First-principles data

crystal  symmetry  system  method  remark  theoretical smallest direct gap [eV]  measured
WMoO6  Imma  +3% biaxial strain in the (001) plane, other dimensions held  HSE06@PBE  -  1.729  -
Ge₂CO₂  I-4m2, no. 119  -  PBE0  -  3.546  -
SnPtS₄  P-3m1, no. 164  -  GW (G0W0 from PBE)  -  1.994  -
lanthanum silver oxysulfide (LaAgOS)  P3m1, no. 156  -  DFT-PBEsol  doubtful: the gap is so narrow that the bands may be crossed or inverted  0.047  -
Ca₂ZrTiO₆  P4/mmm, no. 123  -  DFT-r2SCAN  -  2.405  -
SiO2  C2/c  -2.25% uniaxial strain along [100], other dimensions held  DFT-r2SCAN  -  6.531  unstrained SiO2 (P42/mnm): optical gap = 8.75 eV (single crystal, 290 K, optical absorption threshold)
Sn2S3Se  P21/m  -  PBE0@PBE  -  2.373  -
rocksalt lithium fluoride  -  +0.5% [001] uniaxial strain  DFT-r2SCAN  -  10.02  unstrained LiF (NaCl structure, Fm-3m): band gap = 13.6 eV